Computed values

In the lab, undoped ZrO2 (phase not stated) shows a band gap of 5.68 eV. GGA-PBEsol predicts that yttrium on the zirconium site (YZr) in zirconia [No. 68] (under +2% of biaxial strain in the (110) plane, 1 in 8) has a theoretical max. energy gap near EF of 4.107 eV and a theoretical energy of the lowest unoccupied state relative to the highest occupied state of 0.000 eV.
r²SCAN gives scandium on the indium site (ScIn) in Al2 Ga3 In1 N6 [No. 115] (1 in 4) a theoretical max. energy gap near EF of 2.140 eV and a theoretical energy of the lowest unoccupied state relative to the highest occupied state of 2.140 eV.
HSE06@PBE predicts that nitrogen on the oxygen site (NO) (site 1 of 3) in Al1 In1 O3 [No. 160] (8.33% N) has a theoretical max. energy gap near EF of 1.838 eV, a theoretical energy of the lowest unoccupied state relative to the highest occupied state of 0.712 eV, a total spin moment per cell of 1 μ_B and a maximum local spin moment of 0.205 μ_B.
r2SCAN+D4 gives aluminum on the zinc site (AlZn) (next to 1 Se and 3 Te) in Cd1 Se1 Te1 Zn1 [No. 8] (16.7% Al) a theoretical max. energy gap near EF of 0.708 eV and a theoretical energy of the lowest unoccupied state relative to the highest occupied state of 0.000 eV.
As measured, Cu2O (Pn-3m) has a band gap of 2.1 eV (298 K). r²SCAN predicts that cuprous oxide [No. 224] has a theoretical max. energy gap near EF of 0.794 eV and a theoretical energy of the lowest unoccupied state relative to the highest occupied state of 0.794 eV.
GGA-PBEsol predicts that a neutral sulfur monovacancy (VS) (3-fold site) in Al1 In1 S3 [No. 194] (30-atom cell) has a theoretical max. energy gap near EF of 0.779 eV and a theoretical energy of the lowest unoccupied state relative to the highest occupied state of 0.779 eV.
Experimentally, undoped GaN (zincblende, F-43m) has a band gap of 3.3 eV (0 K, direct). PBE+D3(BJ) predicts that silicon on the gallium site (SiGa) in cubic gallium nitride (1 in 16) has a theoretical max. energy gap near EF of 1.918 eV and a theoretical energy of the lowest unoccupied state relative to the highest occupied state of 0.000 eV.
HSE gives gallium on the zinc site (GaZn) in In1 O4 Sc1 Zn1 [No. 160] (1 in 4) a theoretical max. energy gap near EF of 3.162 eV and a theoretical energy of the lowest unoccupied state relative to the highest occupied state of 0.000 eV.
SCAN predicts that a free-standing 2D crystal of Bi1 Sb1 Se4 Sn1 has a theoretical max. energy gap near EF of 0.699 eV and a theoretical energy of the lowest unoccupied state relative to the highest occupied state of 0.699 eV.
HSE06@PBE predicts that Ge1 N8 Si5 [No. 82] has a theoretical max. energy gap near EF of 5.048 eV and a theoretical energy of the lowest unoccupied state relative to the highest occupied state of 5.048 eV.
Experimentally, undoped ZnS (β, F-43m) has a band gap of 3.6 eV (0 K). HSE06@PBE gives a neutral Zn interstitial in zinc-blende ZnS [F-43m] (32-atom cell) a theoretical max. energy gap near EF of 2.255 eV and a theoretical energy of the lowest unoccupied state relative to the highest occupied state of 1.148 eV.
Experiment gives O3 Sc1 Y1 (amorphous) a band gap of 6.0 eV (film). HSEsol predicts that O3 Sc1 Y1 [No. 161] has a theoretical max. energy gap near EF of 6.221 eV and a theoretical energy of the lowest unoccupied state relative to the highest occupied state of 6.221 eV.
HSE predicts that Sn3PtS7Se [R3m] has a theoretical max. energy gap near EF of 1.638 eV and a theoretical energy of the lowest unoccupied state relative to the highest occupied state of 1.638 eV.
As measured, CdSe (F-43m) has a band gap of 1.7 eV (sphalerite, 300 K, direct). PBE+D4 gives zinc-blende cadmium selenide a theoretical max. energy gap near EF of 0.485 eV and a theoretical energy of the lowest unoccupied state relative to the highest occupied state of 0.485 eV.
GGA-PBEsol predicts that a neutral Si interstitial in GeSi9 [Cm] (30-atom cell) has a theoretical max. energy gap near EF of 0.355 eV and a theoretical energy of the lowest unoccupied state relative to the highest occupied state of 0.000 eV.
In the lab, SiC (hexagonal, P63mc) shows a band gap of 3.26 eV. DFT-LDA gives SiC [Imm2] a theoretical max. energy gap near EF of 0.436 eV and a theoretical energy of the lowest unoccupied state relative to the highest occupied state of 0.436 eV.
GGA-PBE gives nitrogen on the sulfur site (NS) (next to 3 Hf) in Hf1 S2 Se2 Zr1 [No. 156] (under +1% of biaxial strain in the (0001) plane, 1 in 8) (remark: doubtful) a theoretical max. energy gap near EF of 0.320 eV.
When unstrained HfS2 (P-3m1) is measured, the band gap is 1.96 eV. vdW-DF2 gives 1T-hafnium disulfide [No. 164] (under -3% of biaxial strain in the (0001) plane) a theoretical max. energy gap near EF of 0.603 eV and a theoretical energy of the lowest unoccupied state relative to the highest occupied state of 0.603 eV.
HSE gives PbTi3O8 [Cmmm] a theoretical max. energy gap near EF of 2.494 eV and a theoretical energy of the lowest unoccupied state relative to the highest occupied state of 2.494 eV.
HSE06@PBE gives a neutral Pt-on-Pd antisite in PtPdSe2S2 [P21/c] (24-atom cell) (remark: doubtful: the k-points may have missed a band edge, or a crossing of bands) a theoretical max. energy gap near EF of 1.246 eV and a theoretical energy of the lowest unoccupied state relative to the highest occupied state of 1.246 eV.
DFT-LDA gives Al2 As2 Ga1 P1 [No. 8] a theoretical max. energy gap near EF of 1.334 eV and a theoretical energy of the lowest unoccupied state relative to the highest occupied state of 1.334 eV.
Experiment gives Al0.5In0.5N (alloy, wurtzite, P63mc) an optical gap of 2.56 eV (film, sputtered on sapphire, degenerate n-type 10^20-10^21 cm-3, Burstein-Moss shifted). GGA-PBEsol predicts that lead on the indium site (PbIn) in Al1 In1 N2 [No. 122] (under +1.2% of biaxial strain in the (001) plane (on the ordered crystal's own axes), 1 in 8) has a theoretical max. energy gap near EF of 0.893 eV and a theoretical energy of the lowest unoccupied state relative to the highest occupied state of 0.000 eV.
When undoped MgSe (zinc blende, F-43m) is measured, the band gap is 4.05 eV (300 K). GGA-PBEsol predicts that indium on the magnesium site (InMg) in zinc-blende magnesium selenide [No. 216] (1 in 27) has a theoretical max. energy gap near EF of 2.045 eV and a theoretical energy of the lowest unoccupied state relative to the highest occupied state of 0.000 eV.
GGA-PBE gives a neutral sulfur-on-selenium antisite (SSe) (site 1 of 2) in Pb4 S1 Se3 [No. 47] (32-atom cell) a theoretical max. energy gap near EF of 0.226 eV and a theoretical energy of the lowest unoccupied state relative to the highest occupied state of 0.226 eV.
Experiment gives undoped MgSb2O6 (P42/mnm) an optical gap of 4.3 eV (powder, optical). PW91 predicts that a neutral Sb-on-Mg antisite in MgSb2O6 [P42/mnm] (36-atom cell) (remark: doubtful) has a theoretical max. energy gap near EF of 0.277 eV.
DFT-LDA gives YInN2 [Cmmm] a theoretical max. energy gap near EF of 0.682 eV and a theoretical energy of the lowest unoccupied state relative to the highest occupied state of 0.682 eV.
HSE predicts that Mo2 S1 Se3 [No. 156] has a theoretical max. energy gap near EF of 1.265 eV and a theoretical energy of the lowest unoccupied state relative to the highest occupied state of 1.265 eV.
HSE06@PBE gives Ge5 N8 Si1 [No. 216] a theoretical max. energy gap near EF of 3.028 eV and a theoretical energy of the lowest unoccupied state relative to the highest occupied state of 3.028 eV.
In the lab, undoped BPS4 (alloy, Ibam) shows a band gap of 3.3 eV (UV-vis-NIR spectroscopy). HSEsol predicts that germanium on the phosphorus site (GeP) in boron thiophosphate [No. 23] (under +2.4% of biaxial strain in the (001) plane, 16.7% Ge) has a theoretical max. energy gap near EF of 2.707 eV and a theoretical energy of the lowest unoccupied state relative to the highest occupied state of 0.000 eV.
In the lab, undoped SnS2 (berndtite, P-3m1) shows a band gap of 2.1 eV. PBE+D3(BJ) predicts that aluminum on the tin site (AlSn) in berndtite (tin disulfide) [No. 164] (under -2.4% of biaxial strain in the (0001) plane, 25% Al) has a theoretical max. energy gap near EF of 0.870 eV and a theoretical energy of the lowest unoccupied state relative to the highest occupied state of 0.000 eV.
When undoped CdGa2O4 (Fd-3m) is measured, the band gap is 3.5 eV (powder, diffuse reflectance). GGA-PBEsol predicts that a neutral Ga vacancy in spinel CdGa2O4 [Fd-3m] (28-atom cell) has a theoretical max. energy gap near EF of 1.368 eV and a theoretical energy of the lowest unoccupied state relative to the highest occupied state of 0.000 eV.
Measurements on undoped SiO2 (phase not stated) find a band gap of 9.0 eV (300 K). HSE06@PBE gives a neutral oxygen monovacancy (VO) (site 3 of 3) in silica [No. 46] (36-atom cell) a theoretical max. energy gap near EF of 6.618 eV and a theoretical energy of the lowest unoccupied state relative to the highest occupied state of 6.618 eV.